Simulation summary

crystal & symmetry & system & lab value & theory & result \\
\hline
D022 NbPd3 & I4/mmm & - & a = 3.895, c = 7.913 Å (diffraction) & GGA-PBEsol & mass per unit volume 11.45 g cm⁻³; average distance from each atom to its closest neighbor 2.741 Å; lattice parameter a 3.876 Å; cell length c 7.961 Å; Nb-site bond length averaged over the 12 nearest neighbours 2.766 Å \\
Ga$_{2}$Al$_{2}$Sb$_{3}$As & No. 6 & - & - & GGA-PBE & mass per unit volume 4.634 g cm⁻³; average distance from each atom to its closest neighbor 2.579 Å; lattice parameter a 7.460 Å; b-axis lattice constant 8.641 Å; cell length c 7.464 Å; lattice angle β of the conventional cell 109.3 degrees \\
NbMoSe$_{2}$S$_{2}$ & No. 156 & ordered P3m1 structure with 20% unlike-atom pairs & - & PBE+D3(BJ) & mass per unit volume 5.947 g cm⁻³; average distance from each atom to its closest neighbor 2.485 Å; lattice parameter a 3.288 Å; cell length c 24.50 Å \\
LuScAl$_{2}$O$_{6}$ & No. 121 & - & - & GGA-PBEsol & mass per unit volume 6.434 g cm⁻³; average distance from each atom to its closest neighbor 1.927 Å; lattice parameter a 5.128 Å; cell length c 7.261 Å; Lu-site bond length averaged over the 20 nearest neighbours 2.810 Å \\